DFT results

[PBEsol] vacancy-ordered double perovskite Rb2SnCl6: Poisson's ratio (Hill) = 0.272, longitudinal sound velocity vl (polycrystalline) = 2.628 km s⁻¹, polycrystalline transverse sound velocity = 1.471 km s⁻¹, elastic-constant Debye temperature TD = 159.5 K
[optB88-vdW] BiGaO3 (Pm-3m): Poisson's ratio (Hill) = 0.269, longitudinal sound velocity vl (polycrystalline) = 5.731 km s⁻¹, polycrystalline transverse sound velocity = 3.223 km s⁻¹, elastic-constant Debye temperature TD = 466.4 K
[PW91] half-Heusler ScNiBi: Poisson's ratio (Hill) = 0.253, longitudinal sound velocity vl (polycrystalline) = 4.363 km s⁻¹, polycrystalline transverse sound velocity = 2.507 km s⁻¹, elastic-constant Debye temperature TD = 303.6 K
[PBE] B1 AlN: Poisson's ratio (Hill) = 0.155, longitudinal sound velocity vl (polycrystalline) = 11.63 km s⁻¹, polycrystalline transverse sound velocity = 7.430 km s⁻¹, elastic-constant Debye temperature TD = 1191 K; vs observed: AlN (P63mc): longitudinal speed of sound 10.79 km/s (ceramic, average over several tests, plate impact tests), transverse speed of sound 6.396 km/s (single crystal, average of measured single-crystal elastic constants), Debye temperature 950 K; AlN (hexagonal, P63mc): Poisson's ratio 0.25 (ceramic)
[LDA] rocksalt KI: Poisson's ratio (Hill) = 0.305, longitudinal sound velocity vl (polycrystalline) = 2.754 km s⁻¹, polycrystalline transverse sound velocity = 1.460 km s⁻¹, elastic-constant Debye temperature TD = 142.9 K; vs observed: Poisson's ratio 0.3, longitudinal speed of sound 2.57 km/s (298 K), transverse speed of sound 1.371 km/s (NaCl structure, polycrystal, derived from elastic constants and density, VRH average), Debye temperature 125.4 K (NaCl structure, from elastic constants)
[PBE] sylvite (KCl): Poisson's ratio (Hill) = 0.263, longitudinal sound velocity vl (polycrystalline) = 3.889 km s⁻¹, polycrystalline transverse sound velocity = 2.204 km s⁻¹, elastic-constant Debye temperature TD = 228.6 K; vs observed: Poisson's ratio 0.276 (rock salt, single crystal, 297 K, Hill average of single-crystal elastic constants, resonance), longitudinal speed of sound 3.88 km/s (298 K), transverse speed of sound 2.183 km/s (rock salt, single crystal, 297 K, Hill average of single-crystal elastic constants, resonance), Debye temperature 240 K (from elastic constants)
[r2SCAN] Cd3ZnS4 (P-43m), on the lattice of Cd3ZnSe4: Poisson's ratio (Hill) = 0.236, longitudinal sound velocity vl (polycrystalline) = 3.920 km s⁻¹, polycrystalline transverse sound velocity = 2.303 km s⁻¹, elastic-constant Debye temperature TD = 253.0 K
[PBEsol+D3] 3C-SiC (F-43m): Poisson's ratio (Hill) = 0.174, Vickers hardness HV from an empirical formula = 28.34 GPa, longitudinal sound velocity vl (polycrystalline) = 12.15 km s⁻¹, polycrystalline transverse sound velocity = 7.635 km s⁻¹, elastic-constant Debye temperature TD = 1149 K; vs observed: Poisson's ratio 0.17 (3C, 298 K, isotropic aggregate average from single-crystal elastic constants), Vickers hardness 26 GPa (β), longitudinal speed of sound 11.2 km/s (cubic), Debye temperature 1200 K (3C, 300 K); SiC (phase not stated): transverse speed of sound 7.2 km/s (ceramic, armour-grade tile, density 3.155 g/cm3, ultrasonic)
[EAM (force field)] bcc Cu: Poisson's ratio (Hill) = 0.384; vs observed: Cu (Fm-3m): Poisson's ratio 0.343 (rolled)
[PBE+D3] gamma-CuBr (F-43m, No. 216): Poisson's ratio (Hill) = 0.418, longitudinal sound velocity vl (polycrystalline) = 3.488 km s⁻¹, polycrystalline transverse sound velocity = 1.307 km s⁻¹, elastic-constant Debye temperature TD = 155.7 K; vs observed: longitudinal speed of sound 3.33 km/s (single crystal, low temperature, resonant Brillouin scattering), Debye temperature 207 K (300 K)
[r2SCAN] ZrPtSi (F-43m), on the lattice of TiPtSi: Poisson's ratio (Hill) = 0.358, longitudinal sound velocity vl (polycrystalline) = 6.104 km s⁻¹, polycrystalline transverse sound velocity = 2.873 km s⁻¹, elastic-constant Debye temperature TD = 375.6 K
[PBE] rocksalt SrS: Poisson's ratio (Hill) = 0.229, longitudinal sound velocity vl (polycrystalline) = 5.072 km s⁻¹, polycrystalline transverse sound velocity = 3.007 km s⁻¹, elastic-constant Debye temperature TD = 327.0 K
[PBE] CaV2O6 (Fm-3m), on the lattice of CaTa2O6: Poisson's ratio (Hill) = 0.172, longitudinal sound velocity vl (polycrystalline) = 7.270 km s⁻¹, polycrystalline transverse sound velocity = 4.578 km s⁻¹, elastic-constant Debye temperature TD = 624.3 K
[PBEsol] Ba3GeSe4 (Pm-3m, No. 221): Poisson's ratio (Hill) = 0.282, longitudinal sound velocity vl (polycrystalline) = 3.773 km s⁻¹, polycrystalline transverse sound velocity = 2.079 km s⁻¹, elastic-constant Debye temperature TD = 216.0 K
[PBE] RuSi (P213), on the lattice of CoSi: Poisson's ratio (Hill) = 0.335, longitudinal sound velocity vl (polycrystalline) = 8.887 km s⁻¹, polycrystalline transverse sound velocity = 4.424 km s⁻¹, elastic-constant Debye temperature TD = 667.3 K
[PBEsol] cubic double perovskite Sr2GaSbO6: Poisson's ratio (Hill) = 0.252, longitudinal sound velocity vl (polycrystalline) = 6.837 km s⁻¹, polycrystalline transverse sound velocity = 3.938 km s⁻¹, elastic-constant Debye temperature TD = 564.8 K